{"compound": "WMo₂SnTe₈", "system": "sheet, +0.75% uniaxial strain in its plane, at right angles to a shortest lattice vector", "method": "PBE+D3(BJ)", "average DOS within approximately ±0.2 eV of the Fermi level [states/eV per atom]": 0.471, "E_strained − E_unstrained [meV/atom]": 0.330, "uniaxial stress as force per unit width (positive for tension) [N/m]": 0.909}
{"compound": "ordered TaAs₀.₅P₀.₅", "space_group": "P6̄m2", "system": "+3% uniaxial strain along [11-20]", "method": "LDA (VWN)", "average DOS within approximately ±0.2 eV of the Fermi level [states/eV per atom]": 0.161}
{"compound": "CoNiGeSi", "space_group": "Pmn2₁", "system": "+1.2% uniaxial strain along [010]", "method": "PBE", "average DOS within approximately ±0.2 eV of the Fermi level [states/eV per atom]": 0.411, "E_strained − E_unstrained [meV/atom]": 0.603, "uniaxial stress (+ tensile, − compressive) [GPa]": 1.153}
{"compound": "LaTiO₃", "space_group": "P3m1", "system": "on the lattice of LaLuO3", "experiment": "unstrained LaTiO3 (orthorhombic perovskite, GdFeO3-type, Pnma): ordered moment 0.57 μB (for Ti, neutron powder diffraction)", "method": "PBEsol", "average DOS within approximately ±0.2 eV of the Fermi level [states/eV per atom]": 0.632, "near-E_F spin polarization [%]": 90.88, "maximum spin magnetic moment on a single atom [Bohr magnetons]": 0.847}
{"compound": "Ti", "space_group": "Fm3̄m", "system": "+3% biaxial strain in the (110) plane, other dimensions held", "method": "LAK", "average DOS within approximately ±0.2 eV of the Fermi level [states/eV per atom]": 1.481, "mean Fermi velocity ⟨v_F⟩ [10⁵ m/s]": 3.336}
{"compound": "BaHf₃O₆", "space_group": "P4/mmm", "method": "PBEsol", "average DOS within approximately ±0.2 eV of the Fermi level [states/eV per atom]": 0.503}
{"compound": "ordered Hf₀.₂₅Zr₀.₇₅Si", "space_group": "Pmm2", "method": "PW91", "average DOS within approximately ±0.2 eV of the Fermi level [states/eV per atom]": 0.414}
{"compound": "RuCoNiAl", "space_group": "F4̄3m", "method": "PBE", "average DOS within approximately ±0.2 eV of the Fermi level [states/eV per atom]": 0.996, "mean Fermi velocity ⟨v_F⟩ [10⁵ m/s]": 1.870, "near-E_F spin polarization [%]": 10.04, "maximum spin magnetic moment on a single atom [Bohr magnetons]": 1.131}
{"compound": "TaMoCSi", "space_group": "R3m", "system": "+0.8% biaxial strain in the (0001) plane", "method": "LDA", "average DOS within approximately ±0.2 eV of the Fermi level [states/eV per atom]": 0.815, "mean Fermi velocity ⟨v_F⟩ [10⁵ m/s]": 3.636}
{"compound": "Al₃Ti₃C₄", "space_group": "P3m1", "system": "on the lattice of Hf3Ti3C4", "method": "r²SCAN", "average DOS within approximately ±0.2 eV of the Fermi level [states/eV per atom]": 0.504}
{"compound": "Fe₂CoNi₅", "space_group": "Pmmm", "system": "-1.6% biaxial strain in the (100) plane", "method": "WC", "average DOS within approximately ±0.2 eV of the Fermi level [states/eV per atom]": 0.642, "near-E_F spin polarization [%]": -55.49, "maximum spin magnetic moment on a single atom [Bohr magnetons]": 2.729}
{"compound": "Ta2CrC3", "space_group": "P-3m1", "method": "PBEsol", "average DOS within approximately ±0.2 eV of the Fermi level [states/eV per atom]": 0.394, "near-E_F spin polarization [%]": 21.84, "maximum spin magnetic moment on a single atom [Bohr magnetons]": 1.737}
{"compound": "ordered ReS₁.₅Se₀.₅", "space_group": "P3m1", "method": "PBE+D3(BJ)", "average DOS within approximately ±0.2 eV of the Fermi level [states/eV per atom]": 0.776, "G_VRH [GPa]": 30.10, "E_Hill [GPa]": 75.19, "elastic constant C11 [GPa]": 104.9, "elastic constant C12 [GPa]": 15.38, "elastic constant C13 [GPa]": 33.92}
{"compound": "ordered Ta₀.₅Nb₀.₅P", "space_group": "R3̄m", "system": "on the lattice of TaNbAs2", "method": "r²SCAN", "average DOS within approximately ±0.2 eV of the Fermi level [states/eV per atom]": 0.856}
{"compound": "Ti₃PtSi₄", "space_group": "Pm", "system": "-4.5% uniaxial strain along [001]", "method": "RPBE", "average DOS within approximately ±0.2 eV of the Fermi level [states/eV per atom]": 0.640}
{"compound": "TiSi₂", "space_group": "Fm3̄m", "method": "r²SCAN", "average DOS within approximately ±0.2 eV of the Fermi level [states/eV per atom]": 0.701, "mean Fermi velocity ⟨v_F⟩ [10⁵ m/s]": 5.151, "near-E_F spin polarization [%]": 29.35, "maximum spin magnetic moment on a single atom [Bohr magnetons]": 0.473}
{"compound": "Mn₆AlGaC₂", "space_group": "Fm3̄m", "method": "PBE", "remark": "doubtful", "average DOS within approximately ±0.2 eV of the Fermi level [states/eV per atom]": 0.715}
{"compound": "ScB₃N₄", "space_group": "Pmm2", "system": "on the lattice of AlB3N4", "method": "LDA", "average DOS within approximately ±0.2 eV of the Fermi level [states/eV per atom]": 0.228}
{"compound": "LiLaPbP₂", "space_group": "Pmmm", "system": "+1.5% uniaxial strain along [100]", "method": "revTPSS", "average DOS within approximately ±0.2 eV of the Fermi level [states/eV per atom]": 0.287}
{"compound": "Hf2TiC3", "space_group": "P-3m1", "system": "-1.5% biaxial strain in the (0001) plane", "method": "PBE", "average DOS within approximately ±0.2 eV of the Fermi level [states/eV per atom]": 0.146, "E_strained − E_unstrained [meV/atom]": 9.263, "mean in-plane stress (negative in compression) [GPa]": -8.305}
{"compound": "HfZrCN", "space_group": "R3m", "method": "PBE", "average DOS within approximately ±0.2 eV of the Fermi level [states/eV per atom]": 0.240, "mean Fermi velocity ⟨v_F⟩ [10⁵ m/s]": 8.559}
{"compound": "Bi₂RuVO₆", "space_group": "P4/mmm", "method": "PBEsol", "average DOS within approximately ±0.2 eV of the Fermi level [states/eV per atom]": 0.617, "near-E_F spin polarization [%]": 55.29, "maximum spin magnetic moment on a single atom [Bohr magnetons]": 0.993}
{"compound": "ordered Ta₀.₅Nb₀.₅C", "space_group": "P6̄m2", "method": "optB88-vdW", "average DOS within approximately ±0.2 eV of the Fermi level [states/eV per atom]": 0.845, "mean Fermi velocity ⟨v_F⟩ [10⁵ m/s]": 3.445}
{"compound": "Fe₂CoPd", "space_group": "P4/mmm", "method": "PBEsol", "average DOS within approximately ±0.2 eV of the Fermi level [states/eV per atom]": 0.727, "mean Fermi velocity ⟨v_F⟩ [10⁵ m/s]": 3.384, "near-E_F spin polarization [%]": -59.45, "maximum spin magnetic moment on a single atom [Bohr magnetons]": 2.796}
{"compound": "TiMoTe4", "system": "sheet", "method": "PBE", "average DOS within approximately ±0.2 eV of the Fermi level [states/eV per atom]": 0.632}
{"compound": "HgIn", "space_group": "R3̄m", "system": "-2.25% biaxial strain in the (0001) plane", "method": "RPBE+D3", "average DOS within approximately ±0.2 eV of the Fermi level [states/eV per atom]": 0.446, "mean Fermi velocity ⟨v_F⟩ [10⁵ m/s]": 12.20}
{"compound": "Co₃Ir", "space_group": "Pmm2", "system": "+3% biaxial strain in the (001) plane", "method": "PBE", "average DOS within approximately ±0.2 eV of the Fermi level [states/eV per atom]": 1.136, "near-E_F spin polarization [%]": -35.36, "maximum spin magnetic moment on a single atom [Bohr magnetons]": 1.844, "mean in-plane stress (negative in compression) [GPa]": 11.00}
{"compound": "Ti2SiGe", "space_group": "C2/m", "system": "-3.6% biaxial strain in the (010) plane, other dimensions held", "method": "r2SCAN+rVV10", "average DOS within approximately ±0.2 eV of the Fermi level [states/eV per atom]": 0.435}
{"compound": "MoSiC2", "space_group": "P-4m2", "system": "+2% biaxial strain in the (001) plane", "method": "LDA", "average DOS within approximately ±0.2 eV of the Fermi level [states/eV per atom]": 0.645, "mean Fermi velocity ⟨v_F⟩ [10⁵ m/s]": 4.024, "mean in-plane stress (negative in compression) [GPa]": 5.329}
{"compound": "K2Au3", "space_group": "Immm", "system": "+3.6% biaxial strain in the (001) plane, other dimensions held", "method": "r²SCAN", "average DOS within approximately ±0.2 eV of the Fermi level [states/eV per atom]": 0.202, "E_strained − E_unstrained [meV/atom]": 26.22, "mean in-plane stress (negative in compression) [GPa]": 3.834}
{"compound": "HgS", "space_group": "P3₁21", "system": "at 2 GPa", "method": "LAK", "average DOS within approximately ±0.2 eV of the Fermi level [states/eV per atom]": 0.249}
{"compound": "GaSb₂P₃", "space_group": "I4̄m2", "method": "PBE", "average DOS within approximately ±0.2 eV of the Fermi level [states/eV per atom]": 0.273}